[RPBE] MnPd (Pm-3m): atomic volume = 15.2 Å^3/atom; vs measured: volume 15.63 Å³/atom (diffraction)
[rVV10] chalcopyrite silver indium selenide: atomic volume = 29.3 Å^3/atom; vs measured: volume 27.27 Å³/atom (diffraction)
[PBE0] Rb₄GeP₄S₁₂ (C2/c): atomic volume = 30.1 Å^3/atom; vs measured: volume 27.35 Å³/atom (293 K, diffraction)
[r2SCAN] Nd3Te4 (I-43d): atomic volume = 31.2 Å^3/atom; vs measured: volume 29.95 Å³/atom (diffraction)
[HSE06] C54 TiSi2 (Fddd): atomic volume = 13.9 Å^3/atom; vs measured: volume 14.14 Å³/atom (diffraction)
[vdW-DF-cx] In₂La₂BaSe₇ (Pbam): atomic volume = 26.9 Å^3/atom
[HSE06] Sn₇Ru₃ (Im3̄m): atomic volume = 20.3 Å^3/atom; vs measured: volume 20.46 Å³/atom (293 K, diffraction)
[PBE] vacancy-ordered double perovskite cesium tellurium iodide: atomic volume = 49.1 Å^3/atom
[r2SCAN+D3] BaZnP2O7 (P-1): atomic volume = 12.9 Å^3/atom; vs measured: volume 13.01 Å³/atom (diffraction)
[HSEsol] Sr₄V₂O₂₁Se₆ (Fdd2): atomic volume = 14.7 Å^3/atom; vs measured: volume 14.90 Å³/atom (296 K, diffraction)
[r2SCAN-L] B11 ZrAg (P4/nmm): atomic volume = 20.2 Å^3/atom; vs measured: volume 19.85 Å³/atom (diffraction)
[rVV10] SnGa₄Se₇ (Pc): atomic volume = 27.8 Å^3/atom; vs measured: volume 26.25 Å³/atom (293 K, diffraction)
[HSE06+D3] CuBaB₂O₅ (C2): atomic volume = 12.8 Å^3/atom; vs measured: volume 13.04 Å³/atom (diffraction)
[SCAN] In₃Tm (Pm3̄m): atomic volume = 23.5 Å^3/atom; vs measured: volume 23.53 Å³/atom (diffraction)
[HSE06+D3] Ni₁₃Nd₃B₂ (P6/mmm): atomic volume = 12.6 Å^3/atom; vs measured: volume 13.14 Å³/atom (diffraction)
[vdW-DF2] CuF (F-43m): atomic volume = 15.5 Å^3/atom
[rVV10] AlB2-type ScB2 (P6/mmm): atomic volume = 10.1 Å^3/atom; vs measured: volume 10.08 Å³/atom (diffraction)
[LAK] AuEr (Pm3̄m): atomic volume = 23.2 Å^3/atom; vs measured: volume 21.94 Å³/atom (diffraction)
[revTPSS] Fe₃Y (R3̄m): atomic volume = 14.5 Å^3/atom
[PBE] La4InSbS9 (P41212): atomic volume = 25.6 Å^3/atom; vs measured: volume 24.90 Å³/atom (293 K, diffraction)
[BLYP] InGdBa₂Te₅ (Cmc2₁): atomic volume = 40.8 Å^3/atom; vs measured: volume 35.32 Å³/atom (153 K, diffraction)
[HSE06] 1T-ZrS2 (P-3m1): atomic volume = 25.8 Å^3/atom
[r2SCANh] half-Heusler SnIrMn: atomic volume = 19.4 Å^3/atom; vs measured: volume 19.69 Å³/atom (diffraction)
[PBE0] face-centered cubic lead: atomic volume = 30.9 Å^3/atom; vs measured: volume 30.33 Å³/atom (diffraction)